Simulation summary

We ran r2SCAN+rVV10 on a (011)-oriented surface of orthorhombic ScCuAu [Cmcm] and found that its E_surf is 1.60 J/m2.

We ran DD-RSH-CAM on rutile-type silica and found that its calculated band gap is 9.53 eV. As measured, it has an optical gap of 8.75 eV (single crystal, 290 K, optical absorption threshold).

When tetragonal NbMo₂Ga [P4₂/mmc] is calculated with r2SCAN, the bulk modulus B is 218 GPa.

When Li6TaTe4I3 [R3] is calculated with r2SCAN, the net magnetic moment μ is 0.00 μB per atom.

When a (100)-oriented surface of tetragonal ErScZr₂Ru₄ [P4/mmm] is calculated with r2SCAN, the E_surf is 2.18 J/m2.

When orthorhombic Tl₂Pd₃Te₄ [Fddd] is calculated with HSE06, the net magnetic moment μ is 0.00 μB per atom.

We ran HSE06 on tetragonal Pb₄HfTi₃O₁₂ [I4mm] and found that its calculated band gap is 3.43 eV.

When orthorhombic NaGaSnO₄ [Pnma] is calculated with r2SCAN, the net magnetic moment μ is 0.00 μB per atom.

We ran Boltzmann equation in r2SCAN+rVV10 on rhombohedral NaAgIn₂Se₄ [R3̄m] (temperature: 300) and found that its isotropic average of the lattice thermal conductivity tensor at 300 K (Boltzmann transport, r2SCAN meta-GGA) is 1.09 W/(m·K), its worst-direction phonon thermal conductivity kph at 300 K (Boltzmann transport, r2SCAN) is 0.64 W/(m·K), its ratio of κL in the most conductive direction to that in the least conductive at 300 K (Boltzmann transport, r²SCAN) is 2.06, its mean relative phonon linewidth at 300 K (BTE, r2SCAN) is 6.03 % and its coherence fraction κC/(κP + κC) at 300 K from r2SCAN BTE calculations is 28.98 %.

We ran Ziman's formula (on r2SCAN's electron-phonon coupling, with PBEsol's spin-orbit correction) on LaThAs2 [P4/mmm] (spin-orbit: if heavy) and found that its phonon-limited TCR at 300 K (r2SCAN, including any SOC correction) is 0.354 % per K.

When AuGaTe2 [I-42d] is calculated with r2SCAN, the E_form is -0.27 eV/atom.

When triclinic Mg₃W₃Si₄O₁₀S₆F₂ [P1̄] is calculated with DD-r2SCANH with spin-orbit coupling, the calculated band gap is 2.49 eV.